Computed values

Crystal; Symmetry; Theory; Remark; Result; measured
TiCl2; P6_3/mmc; HSE06+D3; -; "calculated min. direct gap 1.52 eV; crystal density 3.34 g/cm3; signed distance to the hull of all other phases (positive above) 82 meV/atom"; TiCl2 (C6, P-3m1): density = 3.13 g/cm³
NiTi2O5; Cmcm; HSE06; -; "calculated min. direct gap 3.40 eV; crystal density 4.34 g/cm3; signed distance to the hull of all other phases (positive above) 25 meV/atom"; -
In2TeSe; R3m; HSE06; -; "calculated min. direct gap 0.80 eV; calculated energy gap including spin-orbit interaction 0.72 eV"; -
Lu2Ti2O5Se2; I4/mmm; HSE06; -; calculated min. direct gap 1.22 eV; -
Si24O48(O2); R3m; HSE06; -; calculated min. direct gap 5.43 eV; -
BiAsTe3; P2_1/m; HSE06; -; "calculated min. direct gap 1.10 eV; calculated energy gap including spin-orbit interaction 0.40 eV"; -
LiZnAsS4; I-4; r²SCANh; -; "calculated min. direct gap 3.34 eV; calculated energy gap including spin-orbit interaction 3.05 eV; crystal density 2.93 g/cm3; signed distance to the hull of all other phases (positive above) 38 meV/atom"; -
NaBiS2; I4_1/amd; r²SCAN+rVV10; -; calculated min. direct gap 1.11 eV; NaBiS2 (alloy, Fm-3m): band gap = 1.4 eV (nanostructure, optical absorption)
Y2CuO4; Cmce; r²SCAN+U+rVV10; -; calculated min. direct gap 1.80 eV; -
Sr3GeSe; Pnma; HSE06; -; "calculated min. direct gap 0.67 eV; calculated energy gap including spin-orbit interaction 0.64 eV"; -
Cu5AuGe5BO18; P1; r²SCANh; -; "calculated min. direct gap 2.66 eV; crystal density 4.01 g/cm3; signed distance to the hull of all other phases (positive above) 66 meV/atom"; -
CsZr2N3; I4/mmm; HSE06; -; calculated min. direct gap 1.90 eV; -
CsGaPo2; I4/mcm; HSE06; -; "calculated min. direct gap 1.76 eV; calculated energy gap including spin-orbit interaction 0.57 eV"; -
InGaSeS; R3m; HSE06; -; "calculated min. direct gap 1.71 eV; calculated energy gap including spin-orbit interaction 1.70 eV"; -
La2NdCuAl2O9; P-3c1; HSE06; 4f levels left out; calculated min. direct gap 2.48 eV; -
InSi2N3; Cmc2_1; HSE06; -; "calculated min. direct gap 2.17 eV; calculated energy gap including spin-orbit interaction 1.87 eV"; -